Computed values

LDA gives Nb2TaCN2 [Immm] a formation energy per atom of -1.16 eV atom⁻¹. PBEsol predicts that Al2GaF9 [P-3m1] has a formation energy per atom of -3.25 eV atom⁻¹. MS2 predicts that MoWSTe3 [Pmc21] (remark: doubtful: it includes the strain energy of another functional's geometry) has a formation energy per atom of -0.35 eV atom⁻¹. LAK predicts that Sn3Fe6SiGe2 [P3m1] (remark: doubtful: it includes the strain energy of another functional's geometry) has a formation energy per atom of 0.31 eV atom⁻¹. optB88-vdW predicts that a sheet of ZrSnS4 [P2/m] (1 layer) has a formation energy per atom of -1.00 eV atom⁻¹. As measured, Mn2Zr (P63/mmc) has a formation enthalpy of -74.1 kJ/mol (powder, high-temperature direct synthesis calorimetry). SevenNet-0 (machine-learned potential) predicts that C14 Mn2Zr [P63/mmc] has a formation energy per atom of -0.20 eV atom⁻¹. r²SCAN gives ZnCdMgO3 [P3m1] (remark: doubtful: it includes the strain energy of another functional's geometry) a formation energy per atom of -1.87 eV atom⁻¹. PBEsol gives Ni2FeMn [P4/mmm] (remark: doubtful: it includes the strain energy of another functional's geometry) a formation energy per atom of 0.03 eV atom⁻¹. PBEsol gives Cs5RbO6 [Imm2] a formation energy per atom of -1.12 eV atom⁻¹. MACE-MPA-0 (machine-learned potential) predicts that Li2SO [P63mc] has a formation energy per atom of -1.22 eV atom⁻¹. PET-OMAD-S (machine-learned potential) gives Re2Nb3Sc [Imm2] a formation energy per atom of -0.08 eV atom⁻¹. LAK gives Al3AsSb2 [P3m1] (remark: doubtful: it includes the strain energy of another functional's geometry) a formation energy per atom of -0.31 eV atom⁻¹. PBEsol predicts that Ga2Al3Sb5 [C2] has a formation energy per atom of -0.11 eV atom⁻¹. PET-MAD-S 1.6+D3(BJ) (machine-learned potential) gives a sheet of BiSbSe3 [R3m] (1-layer-thick film) a formation energy per atom of -0.30 eV atom⁻¹. PBEsol predicts that Co3IrPd [P2/m] has a formation energy per atom of 0.12 eV atom⁻¹. r2SCAN+rVV10 predicts that CoRe3 [P63/mmc] has a formation energy per atom of -0.01 eV atom⁻¹. PET-OMat-S (machine-learned potential) gives Zr2Hf5N7 [Immm] a formation energy per atom of -1.81 eV atom⁻¹. revPBE+D3(BJ) gives Ga4SbP3 [P-43m] (remark: doubtful: it includes the strain energy of another functional's geometry) a formation energy per atom of -0.24 eV atom⁻¹. PET-OMat-S (machine-learned potential) gives Mg3H2Cl4 [I4/mmm] a formation energy per atom of -1.29 eV atom⁻¹. PBE predicts that a sheet of MoWS4 has a formation energy per atom of -0.87 eV atom⁻¹. PBEsol gives AlCo2IrTi2 [Amm2] a formation energy per atom of -0.51 eV atom⁻¹. PBEsol gives Zn5MgO6 [P31m] a formation energy per atom of -1.68 eV atom⁻¹. PBE predicts that Ti2SiGe [P-6m2] (remark: doubtful: it includes the strain energy of another functional's geometry) has a formation energy per atom of -0.39 eV atom⁻¹. PBE gives Ga3AlP3As [Amm2] a formation energy per atom of -0.44 eV atom⁻¹.